First-principles data

The (231) facet of tetragonal IrNi$_4$ (space group I4/m) was studied in r²SCAN, where its surface energy γ equals 2.37 J m⁻².

In the lab, O4ScV (zircon, I41/amd) shows a bulk modulus of 178 GPa (300 K, high-pressure powder XRD). scheelite O$_4$ScV was studied in r²SCAN, where its bulk modulus B equals 174 GPa.

orthorhombic O$_4$VW (space group Pbcn) was studied in r2SCAN+U+rVV10, where its formation energy equals -2.30 eV per atom.

monoclinic Cr$_3$S$_5$Tl (space group C2/m) was studied in r²SCAN, where its formation energy equals -1.00 eV per atom.

Within r²SCAN, tetragonal CuNi$_9$V$_2$ (space group P4/mmm) is found to have a ρ of 8.90 g/cm3, an E$_{compound}$ − E$_{competing}$ phases of 10 meV atom⁻¹, a cohesive energy of 4.73 eV per atom and an electronic density of states at the Fermi level N(E$_F$) of 0.51 per eV per atom.

Within r²SCAN, Be2Sn2As3P (space group C2) is found to have a ρ of 4.91 g/cm3, an E$_{compound}$ − E$_{competing}$ phases of 3 meV atom⁻¹ and a cohesive energy of 3.52 eV per atom.

Within r2SCAN+rVV10, tetragonal Cu$_2$O$_5$S$_2$Sc$_2$Sr$_3$ (space group I4/mmm) is found to have a ρ of 4.89 g/cm3 and a cohesive energy of 5.77 eV per atom.

orthorhombic GaSiTa$_3$ (space group Cmmm) was studied in r²SCAN, where its calculated energy band gap equals 0.00 eV.

The (211) facet of cubic Co$_7$Fe (space group Fm$\bar{3}$m) was studied in r²SCAN, where its surface energy γ equals 2.71 J m⁻².

Within r²SCAN, ZrTi4N (space group C2/c) is found to have a V/N of 16.0 A^3/atom.

Within r2SCAN+DMFT at 300 K with a fixed double counting, hexagonal CoMn$_3$Nb$_2$ (space group P6$_3$/mmc) (double counting: fixed, bands: r2scan, kelvin: 300) is found to have a share of the density of states projected onto magnetic ions at the poorer gap edge in dynamical mean-field theory (0 if there is no gap or a wide band sets it) of 0.00 %.

Within r²SCAN, trigonal AlHSiSr (space group P3m1) is found to have a bulk modulus B of 56 GPa.

GdScO3 (space group Pnma) was studied in HSE, where its calculated minimum vertical gap between the valence and conduction bands equals 6.19 eV.

orthorhombic BCTa$_2$ (space group Cmcm) was studied in r²SCAN, where its net spin moment equals 0.00 μB/atom.

Within AFQMC on cohesion (against r2SCAN), tetragonal Al$_2$GeTe (space group I$\bar{4}$2d) is found to have an AFQMC correction to the cohesive energy of 0.08 eV per atom.

monoclinic AsSeSn (space group C2/m) was studied in r2SCAN+rVV10, where its V/N equals 28.1 A^3/atom.